DFT results

Formula; Space group; System; Functional; Remark; Result; observed
Li₃BiSe₄; I4̄2m; -; PET-OMat-S (machine-learned potential); -; "elastic constant C44 10.78 GPa; Poisson's ratio νH in the Hill approximation 0.342; longitudinal wave speed cL in a polycrystal 2.879 km/s; vt (polycrystal) 1.412 km/s; Debye temperature (elastic) 158.1 K"; -
HfWCSi; R3m; -; MACE-MPA-0 (machine-learned potential); -; "elastic constant C44 48.45 GPa; Poisson's ratio νH in the Hill approximation 0.306; longitudinal wave speed cL in a polycrystal 4.322 km/s; vt (polycrystal) 2.283 km/s; Debye temperature (elastic) 314.9 K"; -
NbVSi₃C₅; P3m1; -; SevenNet-l3i5 (machine-learned potential); -; "elastic constant C44 43.89 GPa; Poisson's ratio νH in the Hill approximation 0.342; longitudinal wave speed cL in a polycrystal 8.151 km/s; vt (polycrystal) 4.000 km/s; Debye temperature (elastic) 593.8 K"; -
Al₄GeSb₂Se; I4̄2m; using the Ga₄GeSb₂Se cell parameters; PET-MAD-S 1.6 (machine-learned potential); -; "elastic constant C44 40.11 GPa; Poisson's ratio νH in the Hill approximation 0.268; longitudinal wave speed cL in a polycrystal 4.956 km/s; vt (polycrystal) 2.790 km/s; Debye temperature (elastic) 310.4 K"; -
Mg₂Hg₃Zn₂S₇; R3m; -; SevenNet-0 (machine-learned potential); -; "elastic constant C44 14.94 GPa; Poisson's ratio νH in the Hill approximation 0.353; longitudinal wave speed cL in a polycrystal 3.914 km/s; vt (polycrystal) 1.864 km/s; Debye temperature (elastic) 216.7 K"; -
TiCr2Ga5; I4/mmm; -; PET-OMat-S (machine-learned potential); not the ground state; "elastic constant C44 59.12 GPa; Poisson's ratio νH in the Hill approximation 0.195; longitudinal wave speed cL in a polycrystal 4.503 km/s; vt (polycrystal) 2.771 km/s; Debye temperature (elastic) 367.9 K"; -
Li₄MnPd₅; P4/mmm; -; SevenNet-l3i5 (machine-learned potential); not the ground state; "elastic constant C44 56.15 GPa; Poisson's ratio νH in the Hill approximation 0.342; longitudinal wave speed cL in a polycrystal 4.120 km/s; vt (polycrystal) 2.018 km/s; Debye temperature (elastic) 281.6 K"; -
Ga₃In₄As₄Sb₃; R3m; -; MACE-MPA-0 (machine-learned potential); -; "elastic constant C44 18.88 GPa; Poisson's ratio νH in the Hill approximation 0.302; empirically predicted hardness HV 3.324 GPa; longitudinal wave speed cL in a polycrystal 3.818 km/s; vt (polycrystal) 2.034 km/s; Debye temperature (elastic) 218.4 K"; -
Sc2OsCu; P4/mmm; -; PET-OMat-S (machine-learned potential); -; "elastic constant C44 56.26 GPa; Poisson's ratio νH in the Hill approximation 0.290; longitudinal wave speed cL in a polycrystal 4.639 km/s; vt (polycrystal) 2.523 km/s; Debye temperature (elastic) 325.1 K"; -
RuCu3Al4; P4/mmm; -; MACE-MPA-0 (machine-learned potential); -; "elastic constant C44 87.87 GPa; Poisson's ratio νH in the Hill approximation 0.347; longitudinal wave speed cL in a polycrystal 5.834 km/s; vt (polycrystal) 2.821 km/s; Debye temperature (elastic) 399.6 K"; -
Rb₂NaBi; P6₃/mmc; using the K₂NaBi cell parameters; PET-MAD-S 1.6 (machine-learned potential); -; "elastic constant C44 8.01 GPa; Poisson's ratio νH in the Hill approximation 0.241; longitudinal wave speed cL in a polycrystal 2.692 km/s; vt (polycrystal) 1.573 km/s; Debye temperature (elastic) 152.1 K"; -
NaLi₂IrH₆; P3̄m1; -; SevenNet-0 (machine-learned potential); -; "elastic constant C44 2.60 GPa; Poisson's ratio νH in the Hill approximation 0.261"; -
Sc6In2CN; P4/mmm; -; SevenNet-0 (machine-learned potential); -; "elastic constant C44 31.99 GPa; Poisson's ratio νH in the Hill approximation 0.308; longitudinal wave speed cL in a polycrystal 5.721 km/s; vt (polycrystal) 3.013 km/s; Debye temperature (elastic) 379.6 K"; -
Mo₂WGe₂; P4/mbm; -; PET-OMat-S (machine-learned potential); -; "elastic constant C44 108.6 GPa; Poisson's ratio νH in the Hill approximation 0.360; longitudinal wave speed cL in a polycrystal 5.045 km/s; vt (polycrystal) 2.358 km/s; Debye temperature (elastic) 317.1 K"; -
Ta₅WCo₄; P4/mmm; -; MACE-MPA-0 (machine-learned potential); -; "elastic constant C44 43.10 GPa; Poisson's ratio νH in the Hill approximation 0.393; longitudinal wave speed cL in a polycrystal 4.376 km/s; vt (polycrystal) 1.837 km/s; Debye temperature (elastic) 252.0 K"; -
RbMg₂Zn₂Bi₃; R3̄m; -; PET-MAD-S 1.6 (machine-learned potential); -; "elastic constant C44 14.92 GPa; Poisson's ratio νH in the Hill approximation 0.232; longitudinal wave speed cL in a polycrystal 2.959 km/s; vt (polycrystal) 1.747 km/s; Debye temperature (elastic) 183.5 K"; -
Sc₃Zr₂N₄; R3̄m; -; PET-OMAD-S (machine-learned potential); -; "elastic constant C44 69.69 GPa; Poisson's ratio νH in the Hill approximation 0.259; longitudinal wave speed cL in a polycrystal 7.359 km/s; vt (polycrystal) 4.199 km/s; Debye temperature (elastic) 593.9 K"; -
As₄Te₂S; R3̄m; -; PET-OMat-S+D3(BJ) (machine-learned potential); doubtful: it relaxed to a cell whose proportions differ from the given one's by over 8%; "elastic constant C44 51.44 GPa; Poisson's ratio νH in the Hill approximation 0.247"; -
FeCoAl₂; P4/mmm; -; SevenNet-0 (machine-learned potential); -; "elastic constant C44 121.5 GPa; Poisson's ratio νH in the Hill approximation 0.310; longitudinal wave speed cL in a polycrystal 7.166 km/s; vt (polycrystal) 3.762 km/s; Debye temperature (elastic) 551.6 K"; -
RbCuF₆; R3̄; -; PET-MAD-S 1.6 (machine-learned potential); -; "elastic constant C44 1.96 GPa; Poisson's ratio νH in the Hill approximation 0.377; longitudinal wave speed cL in a polycrystal 2.499 km/s; vt (polycrystal) 1.110 km/s; Debye temperature (elastic) 151.3 K"; -
RhPt₃Pd₂; P4/mmm; -; MACE-MPA-0 (machine-learned potential); -; "elastic constant C44 91.73 GPa; Poisson's ratio νH in the Hill approximation 0.351; longitudinal wave speed cL in a polycrystal 4.380 km/s; vt (polycrystal) 2.097 km/s; Debye temperature (elastic) 283.0 K"; -
L12 Ni3Ge; Pm-3m; -; DFT-PBEsol; -; "elastic constant C44 121.3 GPa; Poisson's ratio νH in the Hill approximation 0.303; longitudinal wave speed cL in a polycrystal 6.084 km/s; vt (polycrystal) 3.234 km/s; Debye temperature (elastic) 484.4 K"; C44 103 GPa (single crystal)
FeRhPd₂; P4/mmm; -; PET-OMat-S (machine-learned potential); -; "elastic constant C44 105.6 GPa; Poisson's ratio νH in the Hill approximation 0.281; longitudinal wave speed cL in a polycrystal 4.764 km/s; vt (polycrystal) 2.629 km/s; Debye temperature (elastic) 359.1 K"; -
CoCu3Sn4; P-3m1; -; MACE-MPA-0 (machine-learned potential); -; "elastic constant C44 39.64 GPa; Poisson's ratio νH in the Hill approximation 0.332; longitudinal wave speed cL in a polycrystal 3.890 km/s; vt (polycrystal) 1.949 km/s; Debye temperature (elastic) 245.2 K"; -
SrPdMnGe₂; I4̄m2; -; MACE-MPA-0 (machine-learned potential); -; "elastic constant C44 42.84 GPa; Poisson's ratio νH in the Hill approximation 0.285; longitudinal wave speed cL in a polycrystal 4.248 km/s; vt (polycrystal) 2.330 km/s; Debye temperature (elastic) 284.5 K"; -
NbCo₈; I4/mmm; -; SevenNet-0 (machine-learned potential); -; "elastic constant C44 92.40 GPa; Poisson's ratio νH in the Hill approximation 0.342; longitudinal wave speed cL in a polycrystal 5.301 km/s; vt (polycrystal) 2.599 km/s; Debye temperature (elastic) 385.8 K"; -
Hf₃Ta₂TiN₆; P3m1; -; MACE-MPA-0 (machine-learned potential); -; "elastic constant C44 139.2 GPa; Poisson's ratio νH in the Hill approximation 0.269; longitudinal wave speed cL in a polycrystal 6.281 km/s; vt (polycrystal) 3.531 km/s; Debye temperature (elastic) 526.7 K"; -
MgGeSe₂; P4/mmm; -; DFT-r2SCAN; -; "elastic constant C44 34.71 GPa; Poisson's ratio νH in the Hill approximation 0.217; longitudinal wave speed cL in a polycrystal 5.018 km/s; vt (polycrystal) 3.017 km/s; Debye temperature (elastic) 358.2 K"; -
ZrSb₂O₆F₂; P3̄m1; -; SevenNet-0+D3(BJ) (machine-learned potential); -; "elastic constant C44 23.90 GPa; Poisson's ratio νH in the Hill approximation 0.279"; -
MgCd3SeTe3; P3m1; -; PET-OMat-S (machine-learned potential); -; "elastic constant C44 11.39 GPa; Poisson's ratio νH in the Hill approximation 0.339; longitudinal wave speed cL in a polycrystal 3.278 km/s; vt (polycrystal) 1.617 km/s; Debye temperature (elastic) 166.5 K"; -
Ni4Ag5; I4/mmm; -; MACE-MPA-0 (machine-learned potential); -; "elastic constant C44 69.76 GPa; Poisson's ratio νH in the Hill approximation 0.326; longitudinal wave speed cL in a polycrystal 4.224 km/s; vt (polycrystal) 2.147 km/s; Debye temperature (elastic) 291.1 K"; -
Ba4N2HCl; R-3m; -; PET-OMAD-S (machine-learned potential); -; "elastic constant C44 22.93 GPa; Poisson's ratio νH in the Hill approximation 0.253; longitudinal wave speed cL in a polycrystal 3.477 km/s; vt (polycrystal) 2.000 km/s; Debye temperature (elastic) 226.0 K"; -